DFT results

orthorhombic La$_{2}$Al$_{3}$Sn in Pmm2 by HSE06 => cell volume per atom 26.0 Å³ per atom
NbRu4Zn2Ge in P4/mmm by PBEsol => cell volume per atom 13.7 Å³ per atom
MgTe in F-43m by LDA => cell volume per atom 32.2 Å³ per atom [expt.: MgTe (P63mc): volume 33.00 Å³/atom (diffraction)]
tetragonal CaMnSn in P4/nmm by PBEsol (remark: not the ground state) => cell volume per atom 23.7 Å³ per atom [expt.: volume 25.13 Å³/atom (diffraction)]
Cs2NaAsCl6 in Fm-3m by WC => cell volume per atom 28.0 Å³ per atom
orthorhombic Sr$_{2}$IrPtGe$_{6}$ in Amm2 by PBEsol => cell volume per atom 20.0 Å³ per atom
MnO in Cmc21, -1% biaxial strain in the (001) plane by r2SCAN0 => cell volume per atom 13.0 Å³ per atom [expt.: unstrained MnO (Fm-3m): volume 10.96 Å³/atom (diffraction)]
TiCrRu6 in P4/mmm by PET-OMat-S (machine-learned potential) => cell volume per atom 13.9 Å³ per atom
monoclinic Mg$_{2}$Pb$_{2}$PAs$_{3}$ in C2 by r²SCAN => cell volume per atom 28.5 Å³ per atom
CaNiSi2 in R-3m by r2SCAN+rVV10 => cell volume per atom 17.2 Å³ per atom
ferroelectric lithium tantalate, +1.5% biaxial strain in the (0001) plane by vdW-DF-cx => cell volume per atom 10.9 Å³ per atom [expt.: unstrained LiTaO3 (R3c): volume 10.56 Å³/atom (diffraction)]
hexagonal CeCuGe in P6$_{3}$/mmc, +0.8% biaxial strain in the (0001) plane by PBEsol => cell volume per atom 19.7 Å³ per atom [expt.: unstrained CeCuGe (P63/mmc): volume 21.15 Å³/atom (diffraction)]
monoclinic Hf$_{3}$TaRh$_{4}$ in Cm by PET-OMat-S (machine-learned potential) => cell volume per atom 17.4 Å³ per atom
α-tin(II) sulfide by PET-OMat-S (machine-learned potential) => cell volume per atom 25.7 Å³ per atom [expt.: volume 24.19 Å³/atom (diffraction)]
orthorhombic Ti$_{2}$Zr$_{2}$BiSb in Cmcm by HSE06 => cell volume per atom 21.3 Å³ per atom
tetragonal TaRu$_{2}$Cu in I-4m2 by PBEsol => cell volume per atom 13.9 Å³ per atom